When AgIr7 (space group P4/mmm, no. 123) is calculated with GGA-PBEsol (remark: without LO-TO splitting), the maximum zone-center phonon frequency (no LO-TO splitting) is 207 cm^-1.
We ran LDA on In2O3 (space group R-3) (+1.5% shear strain between [11-20] and [1-100]) and found that its total energy per atom referenced to zero strain is 0.711 meV/atom and its shearing stress (τ) is 1.138 GPa.
We ran GGA-PBEsol on Sr2LaNi (space group P4mm) and found that its bulk resistivity at room temperature is 92.2 micro-ohm cm.
We ran HSE12s on TaNbMo8 (space group Cmmm) and found that its calculated VBM–CBM gap is 0.00 eV.
We ran r2SCAN+rVV10 on Ti2Ni2GeSi (space group P4mm, no. 99) and found that its calculated VBM–CBM gap is 0.00 eV.
We ran vdW-DF3-opt1 on In2AlAs3 (space group Cmc2_1, no. 36) and found that its calculated VBM–CBM gap is 0.34 eV.
When Hf2PdSi2 (space group Immm, no. 71) is calculated with r2SCAN-L, the volume is 16.5 Å3/atom.
We ran HSE on Zn2SnGeN4 (space group I-4, no. 82) and found that its calculated E_g^dir is 2.027 eV.
When Ni4InGe3 (space group Im-3m) is calculated with PET-OMat-S (machine-learned potential), the G_H is 13.18 GPa, the Hill-averaged Young's modulus is 38.17 GPa, the C11 is 137.2 GPa, the C12 is 115.8 GPa, the C44 is 15.13 GPa and the Poisson's ratio (Voigt–Reuss–Hill average) is 0.448.
When ScAlO3 (Pnma) is measured, the volume is 9.30 Å³/atom (283 K, diffraction). We ran r²SCAN on scandium aluminate (space group R32, no. 155) and found that its volume is 10.1 Å3/atom.
We ran mBEEF on LaAgPt2Tl2 (space group Cccm, no. 66) and found that its DOS within ~0.4 eV of E_F is 0.596 states/eV per atom.
Measurements on KN3 (I4/mcm) find a volume of 16.62 Å³/atom (diffraction). When KN3 (space group R-3m) is calculated with PET-OMat-S (machine-learned potential), the volume is 21.3 Å3/atom.